Simulation summary

rev-vdW-DF2 predicts that ordered PtS0.75Se1.25 [P3m1] (+1.2% (0001) biaxial strain) has an atomic volume of 20 Å^3/atom.
Measurements on unstrained LiFePO4 (Pnma) find a volume of 10.39 Å³/atom (293 K, diffraction). PBEsol predicts that lithium iron phosphate (LiFePO4) [Pnma] (-3% (001) biaxial strain) (remark: not the ground state) has an atomic volume of 10 Å^3/atom.
r²SCAN predicts that ordered HfSe0.5S0.5 [Imm2] has a formation energy per atom of -1.5 eV/atom.
GFN1-xTB (tight binding) predicts that Al4P2AsSb [Pmm2] (at p = 8 GPa) has an atomic volume of 20 Å^3/atom.
In the lab, Nb3Si (Pm-3m) shows a volume of 18.79 Å³/atom (diffraction). PBEsol gives Cr3Si-type Nb3Si an atomic volume of 16 Å^3/atom.
r²SCAN gives wurtzite AlN [P63mc] a CBM effective mass of 0.31 m₀.
HSE06@PBE predicts that a two-dimensional (2D) nanosheet of tin disulfide (SnS2) (in-plane strain: +1.5%, biaxial) has an IP of 7.4 eV.
PBEsol gives LiO3Cl [Pnma] a total (electronic + ionic) dielectric constant of 7.
PBE gives Co4HfZrSi4 [Cmmm] (remark: doubtful: it includes the strain energy of another functional's geometry) a formation energy per atom of -0.8 eV/atom.
PBEsol predicts that MgPbAl4O8 [F-43m] has a Hill-averaged shear modulus GH of 45.59 GPa, a VRH Young's modulus of 125.6 GPa, a c11 of 224.8 GPa, a c12 of 143.9 GPa and a c44 of 49.38 GPa.
PBE+D3(BJ) predicts that W2Mo2S3Se5 [Cm] (+2% equibiaxial strain in (100), other strain components zero) has a CBM effective mass of 0.59 m₀.
PBE predicts that SrCaCu2O4 [I4/mmm] (-1% biaxial strain in the (001) plane) has an atomic volume of 13 Å^3/atom.
r²SCAN predicts that ScBiTi2O6 [P4/mmm] has a magnetic moment of 0.0 μB per atom.
PET-MAD-S 1.6 (machine-learned potential) gives CdPbS2 [Pmmn] an atomic volume of 23 Å^3/atom.
MACE-MPA-0 (machine-learned potential) gives B2 NiAl [Pm-3m] (+2.4% uniaxial strain along [001]) (remark: without LO-TO splitting) a highest phonon wavenumber at q = 0 (without LO–TO splitting) of 274 cm⁻¹.
Measurements on unstrained InS (Pnnm) find a volume of 23.29 Å³/atom (diffraction). PBE predicts that InS [I4/mcm] (+1.5% uniaxial strain along [001]) has an atomic volume of 27 Å^3/atom.
PBEsol predicts that a two-dimensional (2D) nanosheet of ReTeSe has a work function of 4.1 eV.
PBEsol gives manganese gallium nitride (Mn3GaN) [Pm-3m] (spin-polarized, FM) a formation energy per atom of -0.4 eV/atom.
LDA (VWN) gives Sn2Ge2SSe3 [Pm] (remark: doubtful) a CBM effective mass of 0.22 m₀.
LAK gives ordered Mg0.5Zn0.5Se [P3m1] a CBM effective mass of 0.18 m₀.
SevenNet-l3i5 (machine-learned potential) predicts that L12 Pt3Pb [Pm-3m] has a compression modulus of 170 GPa.
SevenNet-l3i5 (machine-learned potential) predicts that Ba2CoNiTe4 [P4mm] has a frequency of the lowest Γ-point optical mode (negative values denote imaginary frequencies) of 24.35 cm⁻¹.
PBE predicts that LiF2H [R-3m] (+2% (0001) biaxial strain) has an atomic volume of 9 Å^3/atom.
PBEsol predicts that Pb3Zr2TiO9 [Pm] has a formation energy per atom of -2.5 eV/atom.